Computed values

sodium lanthanum titanate in Cmcm, no. 63 was studied in r2SCAN, where its total magnetic moment per atom equals 0.0 Bohr magnetons per atom.
Within HSEsol, Mg3(SO4)2(SeO4) in I41/amd is found to have a volume per atom of 10 A^3/atom.
Mn4Ca33GeO38 in R3, no. 146 was studied in r²SCANh (remark: the magnetic order is undecided), where its site magnetic moment (max.) equals 4.35 Bohr magnetons, its J_s equals 0.00 T and its ferromagnetic stabilization energy relative to the lowest competing magnetic order equals 0.0 meV per magnetic atom.
ordered NaGa0.5Al0.5O2 in P2/m, no. 10 was studied in G0W0@r²SCAN (with r²SCAN's spin-orbit coupling added), where its calculated lowest direct energy gap at the G0W0 level including spin–orbit interaction equals 7.18 eV and its calculated E_g,dir − E_g (G0W0+SOC) equals 0.27 eV.
V2Al3Y3O12 in Ia-3d, no. 230 was studied in HSE06, where its calculated minimum direct band gap equals 3.23 eV, its calculated density equals 4.73 g/cm3 and its energy relative to the most stable decomposition products equals -11 meV per atom.
BeCo2FeSi2 in Cmmm, no. 65 was studied in r2SCAN, where its volume per atom equals 10 A^3/atom.
calcium iridate in P21/c, no. 14 (spin-restricted) was studied in r2SCAN, where its calculated density equals 8.20 g/cm3 and its cohesive energy equals 5.40 eV/atom.
Within r2SCAN, AlHf2B6 in P6/mmm, no. 191 is found to have a ΔH_f of -0.7 eV/atom.
Within the study of a defect (r²SCAN+rVV10, against HSE06's band edges), a S substitutional on Cl in PaAlCl8 in I-4, no. 82 is found to have a defect formation energy E_f (E_F at midgap, most favorable chemical potentials) of 1.27 eV and an E_peak of the acceptor emission of 1.53 eV.
Within HSE06, Sn3NiY3 in C2/m, no. 12 is found to have a calculated band-gap energy of 0.0 eV.
Within r²SCAN+U, garnet-type Na1.5Li1.5CrF6 is found to have a calculated minimum direct band gap of 4.24 eV.
MnCuAsO4 in Cmcm, no. 63 was studied in r²SCAN+U, where its site magnetic moment (max.) equals 4.27 Bohr magnetons, its J_s equals 0.00 T and its ferromagnetic stabilization energy relative to the lowest competing magnetic order equals -12.1 meV per magnetic atom.
Within r²SCAN+D4, Li2H4TeO6 in P1, no. 1 is found to have a calculated density of 3.73 g/cm3 and an energy relative to the most stable decomposition products of 18 meV per atom.
zinc metagermanate in C2/c, no. 15 was studied in G0W0@r²SCAN (with r²SCAN's spin-orbit coupling added), where its calculated lowest direct energy gap at the G0W0 level including spin–orbit interaction equals 4.75 eV and its calculated E_g,dir − E_g (G0W0+SOC) equals 0.16 eV.
Within r2SCAN, SnW9V2 in I4/mmm, no. 139 (remark: the magnetic order is undecided) is found to have a total magnetic moment per atom of 0.0 Bohr magnetons per atom.
Within r2SCAN, CsSbSe2 in C2/c, no. 15 is found to have a volume per atom of 42 A^3/atom. In experiments on CsSbSe2 (P21/c), the volume is 35.65 Å³/atom (diffraction).
Within r²SCAN+U, Fe3Co2Li3O8 in Im-3m, no. 229 is found to have a volume per atom of 9 A^3/atom.
AlNaB4 in P6/mmm, no. 191 was studied in r2SCAN, where its ΔH_f equals 0.0 eV/atom.
Within r2SCAN, a neutral Mg-site vacancy in AlMg10Si8AsP20 in I-4, no. 82 is found to have a change in total cell magnetization due to one vacancy of 0.00 Bohr magnetons.
Ca2SrO3 in I4/mmm, no. 139 was studied in HSEsol, where its total magnetic moment per atom equals 0.0 Bohr magnetons per atom.
Within HSE06, YTl3O6 in Ia-3, no. 206 is found to have a total magnetic moment per atom of 0.0 Bohr magnetons per atom.
Within r²SCAN+rVV10, the (210) face of In2SbTe in P4/mmm, no. 123 is found to have a surface energy γ of 0.5 J m-2.
Os3RhTe8 in R-3, no. 148 was studied in r2SCAN, where its calculated density equals 10.47 g/cm3, its energy relative to the most stable decomposition products equals 23 meV per atom, its cohesive energy equals 4.20 eV/atom and its DOS at the Fermi level equals 0.31 per eV per atom.
Within a fit to the RPA's screening (on r²SCAN's bands), Zn3Bi2S6 in I-43m, no. 217 is found to have an inverse screening length of 1.20 Å⁻¹.
AlCoSi2Te6 in R3, no. 146 was studied in HSE06, where its calculated minimum direct band gap equals 1.74 eV.
The (10-12) surface of Y3CuSnS7 in P63 was studied in r2SCAN (remark: may be polar), where its surface energy γ equals 0.7 J m-2.
silicon carbide in Pmc21, no. 26 was studied in HSE06, where its calculated band-gap energy equals 3.1 eV. In the lab, SiC (hexagonal, P63mc) shows a band gap of 3.0 eV (300 K).
Ir4Si3As2Te3 in P1, no. 1 was studied in r²SCAN+rVV10, where its shear modulus of elasticity equals 99 GPa and its elastic modulus (E) equals 244 GPa.
The (01-11) face of Ta4Ti3Ba8O24 in P-3m1, no. 164 was studied in r2SCAN, where its surface energy γ equals 0.9 J m-2.
Nb2SrO4 in Pbcm, no. 57 (spin-restricted) was studied in r2SCAN, where its calculated density equals 5.95 g/cm3 and its cohesive energy equals 6.59 eV/atom.
Within r2SCAN, Sr2OSe in Pmmn is found to have a bulk modulus K of 56 GPa.
ThSc8Si2S9 in C2/m, no. 12 was studied in r2SCAN, where its ΔH_f equals -1.9 eV/atom.